Simulation summary

r2SCAN+rVV10+SOC gives Al3InS6 in R3 an atomic volume of 18.3 A^3/atom.
DFT (PBEsol) predicts that Ga2PdRhTi2 in #187 has an atomic volume of 14.4 A^3/atom.
r2SCAN meta-GGA predicts that Fe2C in #140 has an atomic volume of 8.9 A^3/atom.
optPBE-vdW predicts that NiSi2 in #225 (+2.25% biaxial strain in the (110) plane) has an atomic volume of 14.0 A^3/atom. When unstrained NiSi2 (Fm-3m) is measured, the volume is 13.17 Å³/atom (diffraction).
DFT (PBEsol) predicts that Cd6SeTe5 in P-4m2 has an atomic volume of 33.1 A^3/atom.
HSE06+D3(BJ) predicts that Ga2In2Te5Se in #8 has an atomic volume of 29.3 A^3/atom.
HISS predicts that Cr7Ge in #200 (+0.5% biaxial strain in the (001) plane) has an atomic volume of 11.4 A^3/atom.
HSE06 hybrid DFT predicts that CoTa2 in #140 (-2% biaxial strain in the (110) plane) has an atomic volume of 15.0 A^3/atom. Experiment gives unstrained CoTa2 (I4/mcm) a volume of 15.49 Å³/atom (diffraction).